DFT results

Formula & Symmetry & System & Method & Remark & Calculated band gap [eV] & measured \\
\hline
B20 manganese monosilicide & - & (001) in-plane biaxial strain of +0.75% & LDA & - & 0.00 & unstrained MnSi (P213): band gap 0 eV (a metal, no gap) \\
MnRuZn$_4$ & #123 & - & HSE06 & doubtful: the cell isn't fully relaxed & 0.00 & - \\
quaternary Heusler MnFeCoSi & - & - & PBEsol+DMFT & - & 0.00 & - \\
InBN$_2$ & #115 & at a pressure of 1.5 GPa & HSE06 & - & 2.02 & - \\
TbRu2B2 & I4/mmm & - & HSEsol & - & 0.00 & - \\
Nb2Ru & Fmmm & - & HSE06 & - & 0.00 & - \\
Cs2PbSb2 & Ibam & - & HSE06 & - & 0.91 & - \\
AuCu$_2$Mg & P4/mmm, No. 123 & in the AuAgCu$_2$ lattice & HISS & - & 0.00 & - \\
Sr$_2$PtO$_4$ & #74 & same cell size and shape as Ca$_2$PtO$_4$ & HSE06 & - & 2.76 & - \\
AgZrSe$_2$ & #164 & - & HSE06 & - & 0.00 & - \\
Ga$_2$MoWO$_8$F$_2$ & #115 & - & DD-RSH-CAM & - & 6.86 & - \\
SrCa$_2$NSb & #123 & - & HSE12 & - & 1.22 & - \\
ordered In$_{0.5}$Al$_{0.5}$P & #115 & (100) in-plane biaxial strain of +3% & GW (G₀W₀@HSE06) & - & 2.07 & In0.5Al0.5P (alloy, F-43m): smallest direct gap 2.61 eV (film, 6e+17 carriers per cm³, p-type cladding layer in laser structure, photoreflectance) \\
Rb$_3$AlGa$_2$O$_6$ & #12 & - & HSE06 & - & 5.11 & - \\
Al4S4TeSe & Cm & -4.5% biaxial strain in the (100) plane, other dimensions held & HSE06+D3(BJ) & - & 0.76 & - \\
Ba$_6$ZrSe$_8$ & #225 & - & DSH & - & 3.55 & - \\
RbLi₂Bi & Fm-3m & - & r²SCAN & - & 1.15 & - \\
LaSO & #139 & - & HSE06 & - & 3.11 & LaSO (Cmce): band gap 2.56 eV (powder, diffuse reflectance) \\
Ga$_5$Sb$_3$Te$_3$ & #25 & same cell size and shape as Al$_5$Sb$_3$Te$_3$ & HSE06 & - & 0.68 & - \\
chalcopyrite silver thiogallate & #122 & - & HSE06 & - & 2.27 & band gap 2.73 eV (chalcopyrite, 300 K) \\
Lu10CuAu & I4/mmm & -1.2% uniaxial strain along [001] & PBEsol & - & 0.00 & - \\
InAl$_3$P$_3$As & #156 & - & DD-RSH-CAM & - & 2.23 & - \\
NaBaSrO$_6$I & #216 & - & HSE06 & - & 4.65 & - \\
ordered Ba$_{0.2}$Ca$_{0.8}$O & #12 & same cell size and shape as BaSr$_4$O$_5$ & r²SCAN & - & 3.66 & - \\
GeSiN$_2$O & #8 & (001) in-plane biaxial strain of +1% & r²SCAN & - & 4.19 & - \\
Nb5Pt & C2/m & - & HSE06 & - & 0.00 & - \\
In$_3$AlP$_3$As & #38 & (010) in-plane biaxial strain of +1.2% & HSE06 & - & 1.38 & - \\
Ca2Pd3Si & R-3m & -1% biaxial strain in the (11-20) plane & HSE06 & - & 0.00 & - \\
antimony trifluoride (SbF$_3$) & #63 & - & r2SCANh & - & 4.88 & SbF3 (Ama2): optical gap 4.3 eV (UV-vis-NIR absorption edge) \\
HfNbC$_2$ & #160 & same cell size and shape as TiNbC$_2$ & HSE06 & - & 0.00 & - \\
molybdenum diarsenide (MoAs$_2$) & #12 & +3% axial strain in the [001] direction & HSE06 & - & 0.00 & unstrained MoAs2 (C2/m): band gap 0 eV (a metal, no gap) \\
ordered Mg$_{0.5}$Hg$_{0.5}$O & #166 & +2.4% axial strain in the [0001] direction & r²SCAN & doubtful: two programs disagree under PBEsol & 1.94 & - \\